Calculated properties

- SnSi2Ge3 [P3m1, no. 156]: PET-OMAD-S (machine-learned potential) elastic stiffness constant C44 26.75 GPa, ν_VRH 0.285, estimated Vickers hardness (empirical correlation) 4.854 GPa, polycrystalline longitudinal sound velocity 4.808 km/s, aggregate shear-wave velocity V_S 2.636 km/s, Debye temperature from elastic constants 305.5 K
- cubic InP (110) [F-43m, no. 216], 12.5 Å film: r²SCAN CBM depth below vacuum 3.93 eV; vs experiment: electron affinity 4.4 eV ((110) face, derived from the photoelectric threshold)
- As2Te3, neutral Te_As center in a sheet, 30-atom cell, Te-rich: r²SCAN defect formation energy 0.84 eV
- NiAs-type IrSn (10-10), 13.8 Å film: GGA-PBE (remark: doubtful: it includes the strain energy of another functional's geometry) surface energy γ 1.16 J/m2
- HgMg2SeTe2 (100) [Imm2, no. 44], 9.0 Å film: GGA-PBE computed smallest valence-to-conduction band gap at the same k-point 1.556 eV
- TiSi [Cmmm]: PET-MAD-S 1.6 (machine-learned potential) formation energy -0.54 eV/atom; vs experiment: TiSi (Pnma): formation enthalpy -164.6 kJ/mol (298 K)
- ordered Hf0.5Zr0.5O2 (001) [P2_1/m, no. 11], 14.3 Å film: GGA-PBEsol (remark: doubtful: the cells may differ in a second way, such as a distortion that only some of them made, so their differences needn't come from the stated change) avg. NN distance r_NN 2.030 Å, vertical distance between the film's topmost and bottommost nuclei 13.08 Å, shortest interatomic distance 1.982 Å
- ordered In0.5Al0.5N (11-20) [P3m1, no. 156], 5.0 Å film: GGA-PBE (remark: doubtful: it includes the strain energy of another functional's geometry) surface energy γ 1.45 J/m2
- NbAl5 [C2/c, no. 15]: GGA-PBE electronic DOS in a window of about ±0.4 eV centered on the Fermi energy 0.292 states/eV per atom
- ordered Mg0.5Cd0.5Se (110) [I-42d, no. 122], 10.6 Å film: GGA-PBEsol avg. NN distance r_NN 2.552 Å, vertical distance between the film's topmost and bottommost nuclei 8.928 Å, shortest interatomic distance 2.504 Å
- Ga3Sb2P (010) [Imm2, no. 44], 18.7 Å film: r²SCAN CBM depth below vacuum 4.20 eV
- c-Si: GGA-PBEsol G_VRH 61.62 GPa, aggregate Young's modulus Y (VRH) 151.6 GPa, elastic stiffness constant C11 156.4 GPa, elastic stiffness constant C12 62.44 GPa, elastic stiffness constant C44 73.85 GPa, ν_VRH 0.231; vs experiment: shear modulus 63.7 GPa (300 K), Young's modulus 163 GPa (single crystal, listed for {111} crack plane), C11 165.64 GPa (single crystal, 298 K, pure, ultrasonic), C12 63.5 GPa (diamond, single crystal, 298 K, p-type, 160 ohm cm, Debye-Sears effect), C44 79 GPa (298 K), Poisson's ratio 0.223 (isotropic aggregate from single-crystal data)
- YSc4In3N8 [Pm, no. 6]: GGA-PBE (remark: doubtful: it includes the strain energy of another functional's geometry) formation energy -1.01 eV/atom
- Li2TaNbO6 [R-3, no. 148]: GGA-PBE elastic stiffness constant C13 97.88 GPa, elastic stiffness constant C33 275.6 GPa, elastic stiffness constant C44 111.0 GPa, ν_VRH 0.220, polycrystalline longitudinal sound velocity 6.841 km/s, aggregate shear-wave velocity V_S 4.097 km/s
- In2GaN3 [Cmc2_1, no. 36]: GGA-PBE K_0 135 GPa
- Ga2Al2N2AsP [Pm]: GGA-PBE density 4.113 g cm⁻³, avg. NN distance r_NN 2.062 Å, mean separation ⟨d⟩ between phosphorus and its 4 closest neighbors 2.318 Å, mean separation ⟨d⟩ between arsenic and its 4 closest neighbors 2.371 Å